DFT results

We ran PBE+D3 on AlGaInSb3 in Imm2 and found that its atomic volume is 31.7 Å³ per atom.
When O4TiW in Cmmm is calculated with PET-MAD-S 1.6 (machine-learned potential), the atomic volume is 10.8 Å³ per atom.
When TiTe2 (P-3m1) is measured, the volume is 26.76 Å³/atom (diffraction). When 1T-TiTe2 in P-3m1 is calculated with PBE+D3(BJ), the atomic volume is 25.1 Å³ per atom.
We ran DFT (PBEsol) on NiRu in R-3m (+3.6% biaxial strain parallel to (0001)) and found that its atomic volume is 12.7 Å³ per atom.
We ran PET-MAD-S 1.6 (machine-learned potential) on GeO4W in Cmmm and found that its atomic volume is 10.2 Å³ per atom.
When MoNb2W in Pmm2 (at a pressure of 12 GPa) is calculated with DFT (PBE), the atomic volume is 16.1 Å³ per atom.
We ran SevenNet-l3i5 (machine-learned potential) on LaLuO3 in Pnma (+3% uniaxial strain along [010]) and found that its atomic volume is 14.9 Å³ per atom.
When InGaN2 in Cm is calculated with PET-OMAD-S (machine-learned potential), the atomic volume is 13.4 Å³ per atom.
We ran DFT (r2SCAN) on CoSi in Fm-3m and found that its atomic volume is 12.4 Å³ per atom.
When unstrained AgF (Fm-3m) is measured, the volume is 14.89 Å³/atom (diffraction). When NaCl-type AgF (uniaxial strain ∥ [001]: +1.2%) is calculated with DFT (LDA), the atomic volume is 13.7 Å³ per atom.
We ran DFT (PBE) on B6La3Mn8 in Fmmm and found that its atomic volume is 12.9 Å³ per atom.
We ran DFT (r2SCAN) on CdMn3Zn2 in Cmmm (remark: doubtful) and found that its atomic volume is 15.6 Å³ per atom.